Calculated properties

When Sc3PtCd5 [P-6] is calculated with GGA-PBEsol, the ΔE$_f$ is -0.51 eV/atom.

We ran r²SCAN on orthorhombic LiTlCdO$_3$ [Pmn2$_1$] and found that its ΔE$_f$ is -1.24 eV/atom.

When tetragonal LaAu$_2$In$_2$ [I4/mmm] is calculated with GGA-PBEsol, the ΔE$_f$ is -0.61 eV/atom.

We ran r²SCAN on cubic AuPb$_2$ [Pa$\bar{3}$] and found that its ΔE$_f$ is -0.02 eV/atom. When AuPb2 (I4/mcm) is measured, the formation enthalpy is -9.601 kJ/mol (298 K, drop solution calorimetry in liquid lead).

When monoclinic SnO (tin(II) oxide) [C2/c] is calculated with optB86b-vdW, the ΔE$_f$ is -1.36 eV/atom. As measured, SnO (romarchite, P4/nmm) has a formation enthalpy of -285.8 kJ/mol.

We ran r2SCAN+rVV10 on tetragonal AcTaO$_4$ [I4$_1$/a] and found that its ΔE$_f$ is -3.55 eV/atom.

When cubic Tl$_3$CuI$_4$ [I$\bar{4}$3m] is calculated with r²SCAN, the ΔE$_f$ is -0.58 eV/atom.

We ran GGA-PBEsol on rhombohedral Sn$_2$AsSe [R$\bar{3}$m] and found that its ΔE$_f$ is -0.23 eV/atom.

When orthorhombic Ba$_2$CaLaSb$_3$ [Pnma] is calculated with r2SCAN+rVV10, the ΔE$_f$ is -1.30 eV/atom.

When triclinic IBrCl [P$\bar{1}$] is calculated with rev-vdW-DF2, the ΔE$_f$ is -0.14 eV/atom.

When tetragonal PrAuSb$_2$ [P4/nmm] is calculated with r2SCAN+rVV10, the ΔE$_f$ is -0.81 eV/atom.

When BiCd2VO6 [Cmc21] is calculated with r²SCAN, the ΔE$_f$ is -1.81 eV/atom.

We ran r²SCAN on orthorhombic NaPH$_2$ (sodium phosphanide) [Imm2] and found that its ΔE$_f$ is -0.25 eV/atom.

When trigonal Li$_4$Mg$_2$AlSi [P3m1] is calculated with r²SCAN, the ΔE$_f$ is -0.15 eV/atom.

We ran r2SCAN+rVV10 on orthorhombic Cs$_2$LiAlSb$_2$ [Ibam] and found that its ΔE$_f$ is -0.67 eV/atom.

When rhombohedral Sr$_2$N (distrontium nitride) [R$\bar{3}$m] is calculated with GGA-PBEsol, the ΔE$_f$ is -0.62 eV/atom.